We ran DFT (LDA) on a neutral Ti-on-Hf antisite in HfTi₂N₂O (space group I4mm) (30-site supercell) and found that its density of states within about 0.4 eV of the Fermi energy is 0.452 states/eV per atom. When the (010) surface of Ni2Ge (space group Pnma) (3.8 Å film) is calculated with DFT-r2SCAN, the density of states within about 0.2 eV of the Fermi energy is 1.109 states/eV per atom. We ran PET-MAD-S 1.6 (machine-learned potential) on a neutral Hf-site vacancy in HfZr₂TiN₄ (space group R3m) (32-site supercell, all Δμ = 0 relative to the elemental phases) and found that its E_f is 2.68 eV. When a Ga dopant on a Sn site in Cd₂SnSe₃ (space group P3̄m1) (1 of 4 replaced) is calculated with DFT-PBE, the cell length a is 4.104 Å, the c-axis length is 10.05 Å, the ⟨d⟩ from the doped site to its 6 NNs is 2.916 Å and the volume change per atom is -2.051 %. We ran RPBE on BaPbTi₂O₆ (space group I4mm) (remark: doubtful: it includes the strain energy of another functional's geometry) and found that its enthalpy of formation is -2.55 eV atom⁻¹. We ran DFT-PBE on Mn₃Co₃AsP₂ (space group P6̄2m) and found that its average volume per atom is 11.9 Å^3/atom. When PbTiO₃ (lead titanium oxide) (space group Amm2) is calculated with DFT-PBE, the max. Γ phonon freq. (computed cell) is 775.8 cm-1. We ran PET-OMAD-S (machine-learned potential) on InGa₂As₃ (space group I4̄m2) and found that its average volume per atom is 24.5 Å^3/atom. In experiments on the (10-10) surface of ZnO (P63mc), the ionisation energy is 7.82 eV ((10-10) face). We ran DFT-PBEsol on the (10-10) surface of wurtzite ZnO (space group P63mc) (5.6 Å film) and found that its E_vac − E_VBM is 5.90 eV. When an ultrathin sheet of WAsBr (space group P6₃mc) (1 layer thick) is calculated with PET-MAD-S 1.6+D3(BJ) (machine-learned potential), the energy of cleavage is 0.52 J/m². We ran revTPSS on the (001) facet of rutile germanium oxide (space group P4₂/mnm) (thickness t = 4.3 Å) and found that its CBM depth below vacuum is 6.15 eV. We ran MACE-MPA-0 (machine-learned potential) on Ti₂SiGe (space group C2/m) (remark: doubtful) and found that its bulk modulus B_0 is 118 GPa. Experiment gives GaTe (C2/m) a band gap of 1.67 eV (nanostructure, 4 layers, room-temperature photoluminescence peak). We ran DFT (LDA) on an ultrathin sheet of GaTe (gallium(II) telluride) (space group R3m) (number of layers: 3) and found that its calculated electronic band gap is 0.52 eV. We ran MACE-MPA-0 (machine-learned potential) on the (010) surface of TiNbO4 (space group Pnc2) (4.7 Å film) and found that its surface energy γ is 1.01 J/m². We ran DFT (LDA) on a (110) film of InAs (about 9 Å thick) and found that its E_vac − E_VBM is 5.11 eV. When a neutral Cu-site vacancy in Zr₂OsCu (space group P4/mmm) (32-site supercell, all Δμ = 0 relative to the elemental phases) is calculated with DFT-PBE, the E_f is 1.09 eV. We ran WC on the (010) facet of SnSi₂ (space group Imm2) (12.4 Å layer with hydrogen surface passivation) and found that its calculated electronic band gap is 0.56 eV. As measured, GaS (3-layer polytype, R-3m) has a band gap of 2.55 eV (film, room-temperature photoluminescence). We ran PBE+D3(BJ) on an ultrathin sheet of GaS (gallium monosulfide) (space group R3̄m) (number of layers: 3) and found that its calculated electronic band gap is 1.79 eV. We ran DFT-PBEsol on the (010) surface of NiAl3 (space group P21/m) (7.2 Å film) and found that its avg. NN distance r_NN is 2.446 Å, its slab thickness between the outermost nuclei is 5.865 Å and its shortest interatomic distance d_min is 2.339 Å. We ran DFT-PBEsol on GeSiN₂O (space group P2₁) and found that its mean interatomic distance between silicon and its 4 nearest neighbouring atoms is 1.708 Å. We ran PET-OMAD-S+D3(BJ) (machine-learned potential) on InGa₂Al₃P₃As₃ (space group Cm) and found that its isotropic aggregate V_P is 5.455 km s⁻¹, its polycrystalline transverse sound velocity is 2.955 km s⁻¹ and its θ_D^el is 352.0 K. When the (11-20) surface of AlB2 (space group P6/mmm) (6.0 Å film) is calculated with rev-vdW-DF2, the calculated electronic band gap is 0.00 eV. We ran DFT-PBEsol on the (001) facet of Mn₂Fe₃ (space group C2/m) (thickness t = 4.4 Å) and found that its surface energy γ is 3.15 J/m². When the (001) surface of Nb3Au2 (space group I4/mmm) (15.1 Å film) is calculated with DFT (LDA) (remark: doubtful: the k-mesh, or the interpolation on it, may be too coarse), the density of states within about 0.2 eV of the Fermi energy is 0.783 states/eV per atom. When the (010) facet of Sn₂Ge₄Se₃Te₃ (space group Cm) (thickness t = 18.8 Å) is calculated with DFT-PBEsol, the surface energy γ is 0.33 J/m². When the (101̄0) facet of w-indium(III) nitride (thickness t = 6.1 Å) is calculated with DFT (LDA), the E_vac − E_VBM is 5.44 eV. When an ultrathin sheet of In₃Se₂S (space group Cm) (1 layer thick) is calculated with PBE+D3(BJ), the energy of cleavage is 0.30 J/m². We ran DFT-r2SCAN on a S dopant on a P site in Nb₂CP MAX phase (1 of 8 replaced) and found that its substitution energy is -0.19 eV. We ran DFT-PBEsol on NaCuZn₂H₆ (space group Fm3̄m) (remark: doubtful: it includes the strain energy of another functional's geometry) and found that its alloy formation enthalpy from the Pm3̄m parent compounds NaZnH₃ and CuZnH₃ is 8.452 meV per atom. When Cd₅ZnS₆ (space group P3m1) is calculated with DFT (LDA), the calculated widest DOS gap near the Fermi level E_F is 1.131 eV and the calculated occupied-unoccupied gap is 1.131 eV. When Cu3Ni3SeS5 (space group P3m1) is calculated with DFT-PBE (remark: doubtful: it includes the strain energy of another functional's geometry), the enthalpy of formation is -0.16 eV atom⁻¹. As measured, bulk SnSe2 (CdI2 type (C6), P-3m1) has a band gap of 1.0 eV (indirect). We ran HSE06@PBE on an ultrathin sheet of CdI2-type tin(IV) selenide (1 layer thick) and found that its calculated electronic band gap is 1.37 eV.